Computed values

## Rh2Ga2Ge (P-3m1)
hybrid DFT (HSE06) results
remark: without LO-TO splitting
highest-frequency Γ mode without LO–TO splitting: 235 cm^-1

## WMo2Cr (F-43m)
DFT (LDA) results
remark: without LO-TO splitting
highest-frequency Γ mode without LO–TO splitting: 259 cm^-1

## Sn2GeSi5 (P3m1)
PET-OMat-S (machine-learned potential) results
remark: without LO-TO splitting
highest-frequency Γ mode without LO–TO splitting: 443 cm^-1

## ordered In0.4Ga0.4Al0.2N (R3m)
GFN1-xTB (tight binding) results
remark: without LO-TO splitting
highest-frequency Γ mode without LO–TO splitting: 519 cm^-1

## HfNi4Al3 (P4/mmm)
PET-OMat-S (machine-learned potential) results
remark: without LO-TO splitting
highest-frequency Γ mode without LO–TO splitting: 330 cm^-1

## Ga3Al2AsSb4 (Imm2), +1.5% uniaxial strain along [010], other dimensions held
DFT (r2SCAN) results
remark: without LO-TO splitting
highest-frequency Γ mode without LO–TO splitting: 340 cm^-1

## ordered Ta0.25Nb0.75C (Pm-3m)
DFT-PBEsol results
remark: without LO-TO splitting
highest-frequency Γ mode without LO–TO splitting: 602 cm^-1

## SnC (P3m1)
DFT-PBEsol results
remark: without LO-TO splitting
highest-frequency Γ mode without LO–TO splitting: 653 cm^-1

## Ca2O2Cl3 (C2/m)
DFT-PBEsol results
remark: without LO-TO splitting
highest-frequency Γ mode without LO–TO splitting: 1143 cm^-1

## La2AsTe (P4/mmm)
N12 results
remark: without LO-TO splitting
highest-frequency Γ mode without LO–TO splitting: 171 cm^-1

## NaLuAs2O6 (R3)
DFT (r2SCAN) results
remark: without LO-TO splitting
highest-frequency Γ mode without LO–TO splitting: 793 cm^-1

## CaInAlGe2 (P3m1)
DFT-PBEsol results
remark: without LO-TO splitting
highest-frequency Γ mode without LO–TO splitting: 269 cm^-1

## InGeCrF6 (P3), +0.75% uniaxial strain along [11-20]
r²SCAN+rVV10 results
remark: without LO-TO splitting
highest-frequency Γ mode without LO–TO splitting: 574 cm^-1

## Sc3Au2Zn (P4/mmm)
DFT (r2SCAN) results
remark: without LO-TO splitting
highest-frequency Γ mode without LO–TO splitting: 239 cm^-1

## BiNbO4 (C2/c), +2% biaxial strain in the (001) plane
DFT-PBEsol results
remark: without LO-TO splitting
highest-frequency Γ mode without LO–TO splitting: 748 cm^-1
experimental value: unstrained BiNbO4 (Pnna): highest zone-centre phonon 894 cm⁻¹ (powder, Raman scattering at room temperature)

## FeAgO4 (I-4)
DFT (r2SCAN) results
remark: without LO-TO splitting
highest-frequency Γ mode without LO–TO splitting: 801 cm^-1

## V2MoN3 (R32), on the lattice of Ta2MoN3
PET-MAD-S 1.6 (machine-learned potential) results
remark: without LO-TO splitting
highest-frequency Γ mode without LO–TO splitting: 517 cm^-1

## SiC (P3m1), +1.5% uniaxial strain along [11-20]
non-SCC DFTB (tight binding) results
remark: without LO-TO splitting
highest-frequency Γ mode without LO–TO splitting: 795 cm^-1
experimental value: unstrained SiC (3C (zinc blende), F-43m): highest zone-centre phonon 797.5 cm⁻¹ (292 K, FTIR reflectance)

## In2Al5Sb7 (R3m)
DFT-PBEsol results
remark: without LO-TO splitting
highest-frequency Γ mode without LO–TO splitting: 322 cm^-1

## Na2LiAsSe4 (I-4)
DFT (r2SCAN) results
remark: without LO-TO splitting
highest-frequency Γ mode without LO–TO splitting: 372 cm^-1

## HP-LaPdSn, +4.5% uniaxial strain along [11-20], other dimensions held
DFT-PBEsol results
remark: without LO-TO splitting
highest-frequency Γ mode without LO–TO splitting: 161 cm^-1

## SrAlO3 (Pm-3m), +4.5% shear strain between [110] and [001]
CHGNet 0.3.0 (machine-learned potential) results
remark: without LO-TO splitting
highest-frequency Γ mode without LO–TO splitting: 558 cm^-1

## Li3Cl2At (Imm2), +1.2% biaxial strain in the (001) plane
DFT-PBEsol results
remark: without LO-TO splitting
highest-frequency Γ mode without LO–TO splitting: 374 cm^-1

## InAlPBi (P2221)
PET-OMAD-S (machine-learned potential) results
remark: without LO-TO splitting
highest-frequency Γ mode without LO–TO splitting: 370 cm^-1

## Ta2Al (I4/mmm)
MACE-MPA-0 (machine-learned potential) results
remark: without LO-TO splitting
highest-frequency Γ mode without LO–TO splitting: 193 cm^-1

## CdHgZn2Se4 (P3m1)
DFT-PBEsol results
remark: without LO-TO splitting
highest-frequency Γ mode without LO–TO splitting: 224 cm^-1

## ordered Nb0.5Ta0.5S1.5Te0.5 (P3m1)
HSE06+D3(BJ) results
remark: without LO-TO splitting
highest-frequency Γ mode without LO–TO splitting: 405 cm^-1

## B2 CoFe (Pm-3m)
MACE-MPA-0 (machine-learned potential) results
remark: without LO-TO splitting
highest-frequency Γ mode without LO–TO splitting: 223 cm^-1

## HfTiZnIn (P4mm)
HISS results
remark: without LO-TO splitting
highest-frequency Γ mode without LO–TO splitting: 226 cm^-1

## MoN (P63/mmc), -2.4% biaxial strain in the (10-10) plane
DFT (r2SCAN) results
remark: without LO-TO splitting
highest-frequency Γ mode without LO–TO splitting: 651 cm^-1

## CsMgZn3Sb3 (Pmm2)
DFT (r2SCAN) results
remark: without LO-TO splitting
highest-frequency Γ mode without LO–TO splitting: 263 cm^-1

## Al3InSe4 (Pm-3m), +1.6% uniaxial strain along [110], other dimensions held
hybrid DFT (HSE06) results
remark: without LO-TO splitting
highest-frequency Γ mode without LO–TO splitting: 184 cm^-1